How well do first-principles methods describe C4H6ClCuN10 (P2/c)?

Volume. In the lab it is 11.74 Å³/atom (292 K, diffraction). Calculations give 11.2 Å³/atom with r2SCAN+rVV10.